DFT results

compound & space group & case & functional & remark & calculated band gap [eV] & lab value \\
\hline
W₄S₇Se & P3m1 & -1% isotropic strain within the (0001) plane & HSE06@PBE & - & 1.23 & - \\
MoCr₃O₈ & P2/m & uniaxial strain ∥ [001]: -0.8% & LAK & - & 0.00 & - \\
NaCuO & I4/mmm & -1% isotropic strain within the (001) plane & DFT-LDA & - & 1.32 & - \\
GeSiC₂ & P6₃mc & keeping the SnSiC₂ lattice & revPBE+D3 & - & 2.07 & - \\
Ba₃ZrHf₂O₉ & P4/mmm & +3% [001] uniaxial strain, lateral dimensions fixed & HSE06@PBE & - & 5.14 & - \\
Cd₃HgTe₄ & Pm & uniaxial strain ∥ [010]: +3% & HSE06@PBE & - & 0.78 & Cd0.75Hg0.25Te (alloy, F-43m): optical gap 1.03 eV (film, electrodeposited, annealed at 300 C, optical absorption) \\
Sn₄ZnS₅ & I4/mmm & under 4.5 GPa & HSE & doubtful: the gap is so narrow that the bands may be crossed or inverted & 0.14 & - \\
BaTiO3 & Amm2 & -0.8% biaxial strain in the (001) plane & GW (G0W0@PBE) & - & 3.63 & unstrained BaTiO3 (tetragonal perovskite): band gap 3.2 eV (approximate value) \\
Au2BiSbS4 & Cc & +1% uniaxial strain along [001] & PBEsol+D3 & - & 1.22 & - \\
theta-Al2O3 & C2/m & - & GLLB-SC & - & 7.82 & band gap 7.4 eV (θ) \\
rock salt CaTe & Fm3̄m & - & r²SCAN & - & 1.96 & optical gap 4.1 eV \\
ScIn3O6 & R3 & - & PBE+U & - & 2.27 & - \\
VB₂ & P6/mmm & keeping the TaB₂ lattice & GGA-PBE & - & 0.00 & unstrained VB2 (P6/mmm): band gap 0 eV (a metal, no gap) \\
ZnTlGaO4 & R3m & on the lattice of ZnTlAlO4 & PBE0 & - & 2.61 & - \\
TiSSe & P3m1 & keeping the SnSSe lattice & PBE+D3(BJ) & - & 0.20 & - \\
Ba₂LiScO₄ & P4/mmm & -1% isotropic strain within the (001) plane & RPBE & - & 2.08 & - \\
GaAl₂N₃ & P3m1 & - & GW (G0W0@PBE) & - & 4.18 & GaAl2N3 (alloy, P63mc): band gap 4.87 eV (film, optical transmittance and reflectance) \\
InGa₂N₃ & I4̄m2 & - & HSE06@PBE & - & 1.79 & - \\
TaW₂MoS₈ & Pmm2 & sheared by +2.25% between the [100] and [001] axes & GGA-PBE & - & 0.00 & - \\
TiB & Pnma & sheared by +6.75% between the [001] and [010] axes & GGA-PBEsol & - & 0.00 & unstrained TiB (Pnma): band gap 0 eV (a metal, no gap) \\
SnSb₂S₂Te₂ & - & sheet & HSE06@PBE & - & 0.60 & - \\
SnGe₃Te₄ & Pm & -3% isotropic strain within the (001) plane & rev-vdW-DF2 & - & 0.00 & - \\
Ti₃Hf₂Zr₃Si₈ & Pmm2 & keeping the Ti₃Hf₂Nb₃Si₈ lattice & r²SCAN & - & 0.00 & - \\
SnS₂ & Fd3̄m & - & HSE06@PBE & - & 1.86 & SnS2 (CdI2 type, P-3m1): band gap 2.22 eV (single crystal, 300 K, indirect, allowed transitions, optical absorption) \\
Al4Se3S & P-6m2 & - & PBE+D3 & - & 1.14 & - \\
Cd₂WMoO₈ & P2 & +2.4% [001] uniaxial strain, lateral dimensions fixed & GGA-PBE & - & 2.40 & - \\
Ag2InGaS4 & Ama2 & - & GGA-PBE & - & 0.00 & - \\
In4BP5 & Cm & +2% biaxial strain in the (001) plane & HSE06@PBE & - & 0.97 & - \\
Mn₂IrCu & C2/m & - & GGA-PBE & - & 0.00 & - \\
In₃AlO₆ & R3 & - & PBEsol0 & - & 4.02 & - \\
BaSrTi₂O₆ & Fm3̄m & +3% isotropic strain within the (001) plane & DFT-LDA & - & 1.59 & Ba0.5Sr0.5TiO3 (alloy, Pm-3m): optical gap 3.05 eV (film, spin-coated at 5500 rpm on Si(100), annealed 850 C, reflectance Tauc plot) \\
Ge₅SSe₂Te₂ & Cm & - & GGA-PBEsol & - & 0.30 & - \\